First-principles data

crystal & space group & system & method & remark & volume [Å³/atom] & measured \\
\hline
CdGa2O4 & P-42m & - & GFN1-xTB (tight binding) & - & 14.9 & - \\
Ta3Nb2CN4 & P-6m2, No. 187 & - & DFT-PBEsol & - & 10.8 & - \\
ZnHfO3 & R-3 & - & SevenNet-0 (machine-learned potential) & - & 11.9 & - \\
LiAgCl2 & I-42d & - & DFT-r2SCAN & - & 23.2 & - \\
SbOCl & P4/nmm & - & r2SCAN+D3(BJ) & - & 17.6 & SbOCl (P21/c): volume 22.66 Å³/atom (diffraction) \\
Ti2Rh2Co3Ni & Fmmm, No. 69 & uniaxial strain ∥ [001]: +2.4% & HISS & - & 12.0 & - \\
Sr2CaAu & P4mm, No. 99 & - & SevenNet-0 (machine-learned potential) & - & 37.7 & - \\
GeSn2S3Se3 & R3, No. 146 & - & HSE06+D3(BJ) & - & 22.1 & - \\
InGaSb2 & R3m, No. 160 & - & HISS & - & 31.3 & - \\
MgCdZn2S4 & I-42m & +0.75% uniaxial strain along [110] & PET-OMAD-S+D3(BJ) (machine-learned potential) & - & 20.8 & - \\
V4AlSnC2 & P-6m2 & - & r2SCAN+SOC & - & 12.6 & - \\
Bi2Rh & C2/m, No. 12 & - & PET-MAD-S 1.6 (machine-learned potential) & - & 24.8 & Bi2Rh (P21/c): volume 24.14 Å³/atom (diffraction) \\
BaZnIn3 & I4mm, No. 107 & - & DFT-PBEsol & - & 26.5 & - \\
Hf2Ta2CN3 & P4mm, No. 99 & - & DFT-PBEsol & - & 11.1 & - \\
Cs2SrZn2S4 & C2/m, No. 12 & - & DFT-r2SCAN & - & 28.2 & - \\
ZrSnO4 & I-4m2 & - & DFT-PBEsol & - & 14.1 & - \\
LaNiO2 & P4/mmm, No. 123 & (001)-plane biaxial strain: -1.6% & LDA+U & doubtful & 12.3 & - \\
BaPdNiSi & R3m & - & DFT-PBEsol & - & 20.6 & - \\
RbZn2AlS4 & I-42m, No. 121 & - & DFT-PBEsol & - & 22.2 & - \\
In2SeI4 & I4/mmm, No. 139 & - & PET-OMat-S (machine-learned potential) & - & 42.9 & - \\
Ca2Pd2Cd & Immm, No. 71 & - & vdW-DF-cx & - & 22.0 & - \\
Co6Zn3Si2Ge & Cmmm, No. 65 & (001)-plane biaxial strain: -1% & SevenNet-0 (machine-learned potential) & - & 11.5 & - \\
NiSi & P6_3/mmc, No. 194 & - & DFT-HSE06 & - & 12.4 & NiSi (Pnma): volume 12.10 Å³/atom (diffraction) \\
SiGeS2Se2 & P1 & - & DFT-r2SCAN & - & 25.4 & - \\
Cd2MgSTe2 & I-4m2, No. 119 & - & DFT (LDA) & - & 29.8 & - \\
CaGa2SiN4 & I-42m, No. 121 & under 6 GPa & r2SCAN-L & - & 11.3 & - \\
La3LuS4TeSe & P1, No. 1 & - & PET-OMAD-S (machine-learned potential) & - & 31.9 & - \\
HfSe2 & R-3m, No. 166 & under 1 GPa & r2SCAN+D3(BJ) & - & 24.9 & - \\
PbRuTeO6 & P312, No. 149 & (0001)-plane biaxial strain: +1% & DFT-HSE06 & - & 14.4 & - \\
Cs2HfCl4Br2 & C2/m, No. 12 & - & DFT (LDA) & - & 28.8 & - \\
RuRhPt2 & P4/mmm, No. 123 & - & DFT (LDA) & - & 13.9 & - \\
α-GeTe & R3m & -1.6% biaxial strain in the (10-10) plane & DFT-PBEsol & - & 26.0 & unstrained GeTe (Fm-3m): volume 27.16 Å³/atom (diffraction) \\